Calculated properties

[r2SCAN] Th₂Si (I4/mcm): shear elastic modulus = 44 GPa, Young's modulus E = 112 GPa
[the Hubbard-I limit (on PBEsol, with multiplets scaled to measurement)] NaEu2SbO6 (R3): valency of the lanthanide ion within Hubbard-I = 3, energy to transfer an electron from the filled bands into the 4f shell = 3.1 eV
[r2SCAN] sodium antimonate (NaSbO₃) (R3̄c): ΔHf = -1.73 eV atom⁻¹
[r2SCAN] potassium orthovanadate (K₃VO₄) (Pmn2₁): calculated energy gap = 4.36 eV